{"formula": "Hf2CSn MAX phase", "case": "shear strain of +6.75% between the [1-100] and [0001] directions", "xc": "r²SCAN", "remark": "without LO-TO splitting", "highest-frequency Γ mode without LO–TO splitting [cm-1]": 607}
{"formula": "Sc2CuAl3", "sg": "P-6m2", "xc": "MACE-MPA-0 (machine-learned potential)", "remark": "without LO-TO splitting", "highest-frequency Γ mode without LO–TO splitting [cm-1]": 386}
{"formula": "wurtzite indium monoantimonide", "case": "uniaxial strain ∥ [0001]: +1.5%", "xc": "r²SCAN", "remark": "without LO-TO splitting", "highest-frequency Γ mode without LO–TO splitting [cm-1]": 174, "lab value": "unstrained InSb (zinc blende, F-43m): highest zone-centre phonon 180 cm⁻¹ (Raman spectroscopy)"}
{"formula": "Ca6PtO8", "sg": "Fm-3m, No. 225", "xc": "PBEsol", "remark": "without LO-TO splitting", "highest-frequency Γ mode without LO–TO splitting [cm-1]": 521}
{"formula": "Ru3As2", "sg": "P-3m1, No. 164", "xc": "SevenNet-0 (machine-learned potential)", "remark": "without LO-TO splitting", "highest-frequency Γ mode without LO–TO splitting [cm-1]": 200}
{"formula": "V9Ti2Re", "sg": "Cmmm, No. 65", "case": "+2% biaxial strain parallel to (010)", "xc": "PBEsol", "remark": "without LO-TO splitting", "highest-frequency Γ mode without LO–TO splitting [cm-1]": 265}
{"formula": "caesium silver bismuth chloride double perovskite", "sg": "Fm-3m, No. 225", "case": "-0.8% biaxial strain parallel to (001)", "xc": "r²SCAN", "remark": "without LO-TO splitting", "highest-frequency Γ mode without LO–TO splitting [cm-1]": 280, "lab value": "unstrained Cs2AgBiCl6 (Fm-3m): highest zone-centre phonon 280 cm⁻¹ (single crystal, Raman spectroscopy at 532 nm)"}
{"formula": "Ti3Ir2PtAl3", "sg": "P-62m, No. 189", "xc": "HSE06", "remark": "without LO-TO splitting", "highest-frequency Γ mode without LO–TO splitting [cm-1]": 395}
{"formula": "MgMoO4 (magnesium molybdate)", "sg": "C2/c, No. 15", "xc": "PBEsol", "remark": "without LO-TO splitting", "highest-frequency Γ mode without LO–TO splitting [cm-1]": 868}
{"formula": "ordered Cs1.5K0.5AuAs0.5P0.5", "sg": "Pm, No. 6", "xc": "r²SCAN", "remark": "without LO-TO splitting", "highest-frequency Γ mode without LO–TO splitting [cm-1]": 290}
{"formula": "PtPbBiO6", "sg": "P312", "case": "-1.2% biaxial strain in the (0001) plane", "xc": "PBEsol", "remark": "without LO-TO splitting", "highest-frequency Γ mode without LO–TO splitting [cm-1]": 557}
{"formula": "ordered Mg0.2Cd0.4Zn0.4S", "sg": "Imm2, No. 44", "case": "-0.5% biaxial strain parallel to (001)", "xc": "r²SCAN", "remark": "without LO-TO splitting", "highest-frequency Γ mode without LO–TO splitting [cm-1]": 393}
{"formula": "CsLiSO4 (caesium lithium sulphate)", "sg": "F-43m, No. 216", "case": "in the CsLiSeO4 lattice", "xc": "r2SCAN+D4", "remark": "without LO-TO splitting", "highest-frequency Γ mode without LO–TO splitting [cm-1]": 1081}
{"formula": "NaGaSTe", "sg": "Cc", "xc": "HSE06", "remark": "without LO-TO splitting", "highest-frequency Γ mode without LO–TO splitting [cm-1]": 358}
{"formula": "AgC2N3 (silver(I) dicyanamide)", "sg": "Pnma, No. 62", "xc": "r²SCAN", "remark": "without LO-TO splitting", "highest-frequency Γ mode without LO–TO splitting [cm-1]": 2353}
{"formula": "Rb2V2Br5Cl", "sg": "Amm2", "xc": "PET-OMat-S (machine-learned potential)", "remark": "not the ground state; without LO-TO splitting", "highest-frequency Γ mode without LO–TO splitting [cm-1]": 286}
{"formula": "CuCdInS3", "sg": "Cm, No. 8", "xc": "HSE06", "remark": "without LO-TO splitting", "highest-frequency Γ mode without LO–TO splitting [cm-1]": 336}
{"formula": "TaRhCoZn", "sg": "I-4m2, No. 119", "case": "external pressure of 10 GPa", "xc": "r²SCAN", "remark": "without LO-TO splitting", "highest-frequency Γ mode without LO–TO splitting [cm-1]": 250}
{"formula": "HfPd6Zn", "sg": "P4/mmm", "case": "-0.75% biaxial strain in the (001) plane", "xc": "r²SCAN", "remark": "without LO-TO splitting", "highest-frequency Γ mode without LO–TO splitting [cm-1]": 208}
{"formula": "GeSiCSn", "sg": "Cc, No. 9", "case": "external pressure of 10 GPa", "xc": "SG4", "remark": "without LO-TO splitting", "highest-frequency Γ mode without LO–TO splitting [cm-1]": 848}
{"formula": "SrTiF6 (strontium fluorotitanate)", "sg": "R-3m, No. 166", "xc": "PBEsol", "remark": "without LO-TO splitting", "highest-frequency Γ mode without LO–TO splitting [cm-1]": 622}
{"formula": "NaBrF2", "sg": "P63/mmc, No. 194", "case": "external pressure of 12 GPa", "xc": "HSE06", "remark": "without LO-TO splitting", "highest-frequency Γ mode without LO–TO splitting [cm-1]": 606}
{"formula": "BaNi2P2", "sg": "I4/mmm, No. 139", "xc": "optPBE-vdW", "remark": "without LO-TO splitting", "highest-frequency Γ mode without LO–TO splitting [cm-1]": 313}
{"formula": "ZnGeAs2 (zinc germanium diarsenide)", "sg": "I-42d, No. 122", "case": "in the ZnGeP2 lattice", "xc": "PBEsol", "remark": "without LO-TO splitting", "highest-frequency Γ mode without LO–TO splitting [cm-1]": 317, "lab value": "unstrained ZnGeAs2 (I-42d): highest zone-centre phonon 276 cm⁻¹ (room-temperature micro-Raman)"}